Simulation summary

According to MACE-MPA-0 (machine-learned potential), InGa<sub>2</sub>BN<sub>4</sub> in Pm has a formation energy of -0.23 eV per atom. According to GLLB-SC, TiSi<sub>2</sub>O<sub>6</sub> in C2 (remark: doubtful) has a mean electron effective mass of 7.96 electron masses. At the MS2 level, a nanosheet of copper(II) fluoride (CuF<sub>2</sub>) shows a largest spin moment on one atom of 0.782 μB. According to PET-OMAD-S (machine-learned potential), HfTa<sub>2</sub>Nb<sub>2</sub>C<sub>5</sub> in Cm has a volume of 11.2 Å³ per atom. At the PBEsol level, MoN in P63/mmc (+2% biaxial strain in the (0001) plane) shows a density of states at the Fermi level of 0.412 states/eV per atom, an energy relative to the unstrained cell of 17.27 meV/atom and a mean in-plane stress, positive in tension of 13.72 GPa. According to PBE, Co<sub>2</sub>Pd in P-3m1 (-1.5% [0001] uniaxial strain) has a net magnetic moment of 1.26 μB per atom. At the rev-vdW-DF2 level, ordered W<sub>0.5</sub>Mo<sub>0.5</sub>STe in P-6m2 (+0.5% (10-10) biaxial strain) shows a lattice constant c of 13.27 Å, a density of 7.726 g/cm³, a mean distance to the nearest neighbour of 2.581 Å, a shortest distance from W to its first shell of neighbours of 2.713 Å, a longest distance from W to its first shell of neighbours of 2.716 Å and a strain normal to the (10-10) plane of -0.282 %. According to PET-OMAD-S (machine-learned potential), wurtzite SiGe in P63mc has a volume of 21.2 Å³ per atom. According to optB88-vdW, B2 PtAl has a density of states within about 0.2 eV of the Fermi level of 0.327 states/eV per atom and a mean Fermi velocity of 10.45 10⁵ m/s. At the HSE06 level, SrSnSb in R3 shows a calculated band gap of 0.00 eV. According to HSE03, ordered Sr<sub>0.5</sub>Ca<sub>0.5</sub>MgH<sub>4</sub> in P-3m1 (same cell size and shape as SrMg<sub>2</sub>FeH<sub>8</sub>) has a calculated smallest direct gap of 1.630 eV. At the PBE+U level, Na<sub>3</sub>Cr<sub>4</sub>Co<sub>5</sub>O<sub>16</sub> in P1 shows a net magnetic moment of 0.50 μB per atom. At the PBEsol level, MnZnTe2 in P-6m2 shows a formation energy of 0.01 eV per atom. According to PET-OMat-S (machine-learned potential), VTaC<sub>2</sub> in R-3m (+2.25% [0001] uniaxial strain) has a volume of 10.3 Å³ per atom. At the LDA level, GeSi<sub>5</sub>C<sub>5</sub>Sn in Pm shows a density of states within about 0.4 eV of the Fermi level of 0.109 states/eV per atom. At the PBEsol level, KAlSiO<sub>4</sub> in P31c (-1% (0001) biaxial strain) (remark: without LO-TO splitting) shows a highest zone-center phonon frequency of 1099 cm⁻¹. According to LDA, CdPbSSe in Pmm2 has a lowest optical phonon at the zone centre (negative if imaginary) of 26.15 cm⁻¹. According to rev-vdW-DF2, Sn2BiTaO6 in Pmm2 has a lattice constant a of 3.887 Å, a lattice constant b of 7.977 Å, a lattice constant c of 5.344 Å, a density of 7.249 g/cm³ and a mean distance to the nearest neighbour of 2.071 Å. According to MACE-MPA-0 (machine-learned potential), CsScHf2O6 in P4/mmm has a formation energy of -3.03 eV per atom. At the PET-OMat-S (machine-learned potential) level, In<sub>2</sub>B<sub>2</sub>SbP<sub>3</sub> in Fmm2 shows a bulk modulus of 72 GPa. According to revPBE, CSi<sub>9</sub> in I-4 has a hole mass (harmonic mean over directions) of 0.347 m_e. At the PBE level, ZrMoN<sub>2</sub> in P-6m2 (under biaxial strain of +1% in the (0001) plane, other dimensions fixed) shows a density of states within about 0.2 eV of the Fermi level of 0.447 states/eV per atom, a mean Fermi velocity of 4.357 10⁵ m/s, an energy relative to the unstrained cell of 4.570 meV/atom and a mean in-plane stress, positive in tension of 5.290 GPa. According to PET-OMAD-S (machine-learned potential), WPdGe in P-62m has a bulk modulus of 228 GPa. According to PBEsol, Sb<sub>3</sub>Al<sub>3</sub>N<sub>2</sub>As<sub>4</sub> in P3m1 has a density of states within about 0.4 eV of the Fermi level of 0.270 states/eV per atom. At the LDA level, AgAuCuSn in P3m1 (remark: doubtful) shows a mean Fermi velocity of 9.592 10⁵ m/s. At the PBE level, HfPtGe<sub>2</sub> in Pmn2<sub>1</sub> (-2% (001) biaxial strain) shows a density of states within about 0.2 eV of the Fermi level of 0.380 states/eV per atom, an energy relative to the unstrained cell of 7.804 meV/atom and a mean in-plane stress, positive in tension of -3.510 GPa. At the PBE level, Hf<sub>4</sub>MnSb in P4/mcc shows a lattice constant a of 6.546 Å and a lattice constant c of 5.877 Å. According to PBEsol, Mg<sub>3</sub>Zn<sub>2</sub>CdO<sub>6</sub> in P31m has a lowest optical phonon at the zone centre (negative if imaginary) of 110.0 cm⁻¹. Measurements on OsAs2 (Pnnm) find an optical gap of 0.9 eV (300 K, direct). At the GW (G0W0 from PBE) level, marcasite-type OsAs<sub>2</sub> shows a calculated band gap of 1.01 eV. When unstrained CuCl (F-43m) is measured, the highest zone-centre phonon is 173 cm⁻¹ (single crystal, 80 K, Raman). At the GFN1-xTB (tight binding) level, wurtzite copper(I) chloride in P6<sub>3</sub>mc (+3% (0001) biaxial strain) (remark: without LO-TO splitting) shows a highest zone-center phonon frequency of 247 cm⁻¹. At the r2SCAN level, CuCd<sub>3</sub> in Pm-3m shows a volume of 18.3 Å³ per atom. Measurements on MnPtSb (F-43m) find a volume of 19.96 Å³/atom (diffraction). According to PBE, half-Heusler MnPtSb has a volume of 20.3 Å³ per atom.